Simulation summary

vdW-DF predicts that the Ni2InSb(010) surface (#31) (6.1 Å film) has a WF of 3.92 eV.
DFT-PBE gives the (110) surface of IrPt3 (P4/mmm) (5.9 Å film) a WF of 5.58 eV.
DFT-r2SCAN predicts that the Mn3Pt(10-10) surface (#194) (8.9 Å film) (remark: doubtful) has a WF of 4.96 eV.
DFT-PBEsol gives the cadmium tin arsenide(11-20) surface (#166) (6.0 Å film) a WF of 4.52 eV.
AM05 gives a film with its surfaces parallel to the (110) planes of TiFe (about 12 Å thick) a WF of 4.04 eV.
Experimentally, C (graphene, P63/mmc) has a work function of 4.34 eV (monolayer, film). DFT-PBEsol gives a nanosheet of hexagonal graphite (carbon) (1 layer) (remark: doubtful) a WF of 4.33 eV.
RPBE gives a (110) film of TiO2 (about 8 Å thick, with Se for the outermost O) (remark: doubtful) a WF of 4.36 eV.
DFT (LDA) predicts that a film with its surfaces parallel to the (0001) planes of antimony (about 15 Å thick, with Bi for the outermost Sb) has a WF of 4.01 eV.
DFT-PBEsol predicts that the CoPtAl2(010) surface (#26) (20.6 Å film) has a WF of 4.88 eV.
DFT-PBE predicts that the (110) surface of WMo6 (C2/m) (8.7 Å film) has a WF of 4.32 eV.
Measurements on VO2 (P21/c) find a work function of 4.81 eV. DFT-r2SCAN predicts that the (100) surface of rutile VO2 (P42/mnm) (11.3 Å film) has a WF of 6.00 eV.
revPBE predicts that the L12 MnNi3(111) surface (8.2 Å film) has a WF of 4.62 eV.